1. orthorhombic tantalum(V) oxide(010) surface [Cmmm], film thickness 19.7 Å: r2SCAN calculated smallest direct gap 2.389 eV [measured: bulk Ta2O5 (Amm2): band gap 4.0 eV (powder, diffuse reflectance)]